Calculated properties

crystal & space group & experiment & theory & remark & calculated E$_g$ [eV] \\
\hline
CsPaBr$_4$ & C2/m & - & DFT-HSE06 & - & 0.91 \\
KSr$_3$(CO$_3$)$_4$ & R32 & - & DFT-HSE06 & - & 0.00 \\
Sc$_8$Ru$_2$Zn & Imm2 & - & DFT-r2SCAN & - & 0.00 \\
Ba$_3$Sn$_9$Bi$_2$ & Immm & - & DFT-r2SCAN & - & 0.00 \\
RaMnI$_4$ & I4$_1$/amd & - & r2SCAN+U+rVV10 & - & 3.95 \\
Tl$_3$Sc$_3$ZrTe$_8$ & R$\bar{3}$m & - & r2SCAN+rVV10 & - & 0.14 \\
GaGe$_2$Bi & I$\bar{4}$2d & - & r2SCAN+rVV10 & - & 0.00 \\
ScAlCl$_6$ & C2 & - & r2SCAN+rVV10 & - & 4.13 \\
Li$_4$FeGeO$_6$ & C2 & - & DFT-HSE06 & - & 1.62 \\
Ca$_2$PdSn$_2$ & P4/mbm & - & DFT-r2SCAN & - & 0.00 \\
Sr$_3$CaMn$_2$O$_8$ & P4mm & - & DFT-HSE06 & - & 2.39 \\
NiTe$_2$ (nickel ditelluride) & P6$_3$mc & NiTe2 (P-3m1): band gap 0 eV (a metal, no gap) & DFT-HSE06 & - & 0.00 \\
ZnSb$_4$(NH$_3$)$_6$S$_7$ & P$\bar{1}$ & - & r2SCAN+rVV10 & - & 2.04 \\
Ru5InSi4 & P4/mmm & - & DFT-r2SCAN & - & 0.00 \\
V$_2$O$_5$ (vanadia) & Cmcm & V2O5 (Pmmn): optical gap 2.31 eV (powder, diffuse reflectance) & DFT-HSE06 & - & 3.70 \\
AgMnS2 & P63/mmc & - & DFT-HSE06 & - & 0.00 \\
As$_2$Po & P$\bar{3}$m1 & - & DFT-HSE06 & - & 0.00 \\
C$_{34}$H$_{30}$O$_8$ & P$\bar{1}$ & - & DFT-HSE06 & - & 2.90 \\
V$_8$Co & I4/mmm & - & DFT-r2SCAN & - & 0.00 \\
SrV$_3$O$_7$ & Pmmn & - & DFT-HSE06 & - & 3.74 \\
LiTlSrBr4 & P21/m & - & r2SCAN+rVV10 & - & 4.39 \\
Eu2TiF8 & C2/m & - & DFT-HSE06 & - & 0.16 \\
SrEuNiWO6 & F-43m & - & DFT-HSE06 & - & 1.83 \\
Mn$_3$O$_2$F$_4$ & C2/m & - & DFT-HSE06 & - & 2.18 \\
Ho2(C2O4)(HPO3)2·4H2O & P-1 & - & DFT-HSE06 & 4f levels left out & 5.62 \\
C8H14CuN4O8 & P21/c & - & DFT-HSE06 & - & 4.33 \\
Y$_4$AgIn & P4/mmm & - & DFT-r2SCAN & - & 0.00 \\
SrRh$_2$GeSi & P4/nmm & - & DFT-HSE06 & - & 0.00 \\
Ra2ScAmO6 & Fm-3m & - & DFT-r2SCAN & - & 1.44 \\
Tl2SnI4 & Cmmm & - & DFT-HSE06 & - & 2.42 \\
BaEr$_2$S$_4$ & Pnma & - & DFT-HSE06 & 4f levels left out & 2.63 \\
CaAsP & Cc & - & DFT-HSE06 & - & 1.02 \\